Simulation summary

NaHoPd$_{6}$O$_{8}$ (Pm$\bar{3}$, no. 200) by r2SCAN → principal component of the electric field gradient at the sodium site 0.00 ×10²¹ V/m², principal component of the electric field gradient at the holmium site 0.00 ×10²¹ V/m², principal component of the electric field gradient at the oxygen site -11.8 ×10²¹ V/m², oxygen electric field gradient (EFG) asymmetry parameter 0.00, O NQCC (absolute value) 7.32 MHz, highest ν$_{NQR}$(O) 2.20 MHz
ScFeGe (Pnma, no. 62) by r2SCAN → principal component of the electric field gradient at the germanium site 2.07 ×10²¹ V/m², germanium electric field gradient (EFG) asymmetry parameter 0.74, Ge NQCC (absolute value) 9.79 MHz, highest ν$_{NQR}$(Ge) 1.56 MHz
palladium gold telluride Pd₅AuTe (P4/mmm) by r2SCAN → principal component of the electric field gradient at the tellurium site -3.91 ×10²¹ V/m², tellurium electric field gradient (EFG) asymmetry parameter 0.00
SmCuTeS (Pbca, no. 61) by r2SCAN → principal component of the electric field gradient at the sulfur site 2.45 ×10²¹ V/m², sulfur electric field gradient (EFG) asymmetry parameter 0.94, S NQCC (absolute value) 4.12 MHz, highest ν$_{NQR}$(S) 2.34 MHz
Cr$_{2}$Pd$_{9}$Bi (P4/mmm, no. 123) by r2SCAN → principal component of the electric field gradient at the bismuth site 3.96 ×10²¹ V/m², bismuth electric field gradient (EFG) asymmetry parameter 0.00, Bi NQCC (absolute value) 40.4 MHz, highest ν$_{NQR}$(Bi) 6.73 MHz
NaTlCeCl$_{6}$ (P$\bar{3}$1c, no. 163) by r²SCAN+rVV10 → principal component of the electric field gradient at the sodium site 0.082 ×10²¹ V/m², sodium electric field gradient (EFG) asymmetry parameter 0.00, Na NQCC (absolute value) 0.207 MHz, highest ν$_{NQR}$(Na) 0.103 MHz, principal component of the electric field gradient at the thallium site 1.16 ×10²¹ V/m², thallium electric field gradient (EFG) asymmetry parameter 0.00
La4GeS2 (Cmcm) by r²SCAN+rVV10 → principal component of the electric field gradient at the germanium site -7.31 ×10²¹ V/m², germanium electric field gradient (EFG) asymmetry parameter 0.55, Ge NQCC (absolute value) 34.6 MHz, highest ν$_{NQR}$(Ge) 5.63 MHz
Cs$_{2}$BaPb$_{4}$ (Cmcm, no. 63) by r2SCAN → principal component of the electric field gradient at the cesium site -4.87 ×10²¹ V/m², cesium electric field gradient (EFG) asymmetry parameter 0.67, Cs NQCC (absolute value) 0.404 MHz, highest ν$_{NQR}$(Cs) 0.082 MHz, principal component of the electric field gradient at the barium site 10.2 ×10²¹ V/m², barium electric field gradient (EFG) asymmetry parameter 0.52
La2Sc3 (R-3m) by r2SCAN → principal component of the electric field gradient at the lanthanum site -5.37 ×10²¹ V/m², lanthanum electric field gradient (EFG) asymmetry parameter 0.00, La NQCC (absolute value) 26.8 MHz, highest ν$_{NQR}$(La) 5.74 MHz
K$_{2}$Pt(IO$_{3}$)$_{6}$ (R$\bar{3}$, no. 148) by r2SCAN → principal component of the electric field gradient at the potassium site 1.59 ×10²¹ V/m², potassium electric field gradient (EFG) asymmetry parameter 0.00, K NQCC (absolute value) 2.32 MHz, highest ν$_{NQR}$(K) 1.16 MHz, principal component of the electric field gradient at the iodine site -55.5 ×10²¹ V/m², iodine electric field gradient (EFG) asymmetry parameter 0.33
CsTlGeOS$_{2}$ (C2/m, no. 12) by r²SCAN+rVV10 → principal component of the electric field gradient at the germanium site 9.64 ×10²¹ V/m², germanium electric field gradient (EFG) asymmetry parameter 0.33, Ge NQCC (absolute value) 45.7 MHz, highest ν$_{NQR}$(Ge) 7.55 MHz, principal component of the electric field gradient at the oxygen site 8.99 ×10²¹ V/m², oxygen electric field gradient (EFG) asymmetry parameter 0.98
Ag$_{3}$Bi$_{3}$GeS$_{8}$ (R$\bar{3}$m, no. 166) by r2SCAN → principal component of the electric field gradient at the silver site 1.33 ×10²¹ V/m², silver electric field gradient (EFG) asymmetry parameter 0.87, principal component of the electric field gradient at the bismuth site 6.10 ×10²¹ V/m², bismuth electric field gradient (EFG) asymmetry parameter 0.55, Bi NQCC (absolute value) 62.3 MHz, highest ν$_{NQR}$(Bi) 10.1 MHz
Sr$_{2}$IrN (P4/mmm, no. 123) by r²SCAN+rVV10 → principal component of the electric field gradient at the strontium site -13.0 ×10²¹ V/m², strontium electric field gradient (EFG) asymmetry parameter 0.65, Sr NQCC (absolute value) 95.8 MHz, highest ν$_{NQR}$(Sr) 15.4 MHz, principal component of the electric field gradient at the nitrogen site -3.94 ×10²¹ V/m², nitrogen electric field gradient (EFG) asymmetry parameter 0.00
Os$_{2}$OCl$_{8}$ (C2/m, no. 12) by r²SCAN+rVV10 → principal component of the electric field gradient at the oxygen site 6.55 ×10²¹ V/m², oxygen electric field gradient (EFG) asymmetry parameter 0.78, O NQCC (absolute value) 4.05 MHz, highest ν$_{NQR}$(O) 1.11 MHz
BaSc$_{4}$Si$_{5}$O$_{17}$ (P2$_{1}$/m, no. 11) by r2SCAN → principal component of the electric field gradient at the barium site 11.3 ×10²¹ V/m², barium electric field gradient (EFG) asymmetry parameter 0.18, Ba NQCC (absolute value) 64.7 MHz, highest ν$_{NQR}$(Ba) 32.5 MHz
Hf$_{3}$Ga$_{2}$Al$_{4}$ (C2/m, no. 12) by r2SCAN → principal component of the electric field gradient at the gallium site 6.43 ×10²¹ V/m², gallium electric field gradient (EFG) asymmetry parameter 0.16, Ga NQCC (absolute value) 26.6 MHz, highest ν$_{NQR}$(Ga) 13.3 MHz
Cr$_{2}$FeIr$_{9}$ (P4/mmm, no. 123) by r2SCAN → principal component of the electric field gradient at the chromium site -0.11 ×10²¹ V/m², chromium electric field gradient (EFG) asymmetry parameter 0.00, Cr NQCC (absolute value) 0.417 MHz, highest ν$_{NQR}$(Cr) 0.209 MHz, principal component of the electric field gradient at the iron site 0.97 ×10²¹ V/m², iron electric field gradient (EFG) asymmetry parameter 0.00
C$_{7}$H$_{7}$BF$_{3}$KO (Pca2$_{1}$, no. 29) by r²SCAN+rVV10 → principal component of the electric field gradient at the potassium site 2.28 ×10²¹ V/m², potassium electric field gradient (EFG) asymmetry parameter 0.36, K NQCC (absolute value) 3.32 MHz, highest ν$_{NQR}$(K) 1.69 MHz, principal component of the electric field gradient at the boron site -1.83 ×10²¹ V/m², boron electric field gradient (EFG) asymmetry parameter 0.08
Y$_{4}$SbPSe$_{2}$ (P2/m, no. 10) by r²SCAN+rVV10 → principal component of the electric field gradient at the antimony site 1.32 ×10²¹ V/m², antimony electric field gradient (EFG) asymmetry parameter 0.03, Sb NQCC (absolute value) 17.3 MHz, highest ν$_{NQR}$(Sb) 5.20 MHz, principal component of the electric field gradient at the phosphorus site 0.64 ×10²¹ V/m², phosphorus electric field gradient (EFG) asymmetry parameter 0.60
ScRuAl$_{2}$ (P2$_{1}$/m, no. 11) by r2SCAN → principal component of the electric field gradient at the scandium site -3.62 ×10²¹ V/m², scandium electric field gradient (EFG) asymmetry parameter 0.60, Sc NQCC (absolute value) 19.2 MHz, highest ν$_{NQR}$(Sc) 3.96 MHz, principal component of the electric field gradient at the ruthenium site -5.78 ×10²¹ V/m², ruthenium electric field gradient (EFG) asymmetry parameter 0.39
C7H17NO2Si (P21) by r²SCAN+rVV10 → principal component of the electric field gradient at the nitrogen site 2.32 ×10²¹ V/m², nitrogen electric field gradient (EFG) asymmetry parameter 0.47, N NQCC (absolute value) 1.15 MHz, highest ν$_{NQR}$(N) 0.992 MHz, principal component of the electric field gradient at the silicon site 1.04 ×10²¹ V/m², silicon electric field gradient (EFG) asymmetry parameter 0.28
NiRhSn$_{2}$ (P$\bar{3}$m1, no. 164) by r2SCAN → principal component of the electric field gradient at the tin site 7.97 ×10²¹ V/m², tin electric field gradient (EFG) asymmetry parameter 0.00
Ti$_{2}$V (P2$_{1}$/m, no. 11) by r2SCAN → principal component of the electric field gradient at the vanadium site -1.39 ×10²¹ V/m², vanadium electric field gradient (EFG) asymmetry parameter 0.98, V NQCC (absolute value) 1.75 MHz, highest ν$_{NQR}$(V) 0.337 MHz
BaTiO$_{3}$ (barium titanate) (C2/c, no. 15) by r2SCAN → principal component of the electric field gradient at the barium site 14.7 ×10²¹ V/m², barium electric field gradient (EFG) asymmetry parameter 0.68, Ba NQCC (absolute value) 83.7 MHz, highest ν$_{NQR}$(Ba) 45.0 MHz; vs experiment: BaTiO3 (P4mm): quadrupole coupling 2.8 MHz (for Ba, for ¹³⁷Ba, at room temperature)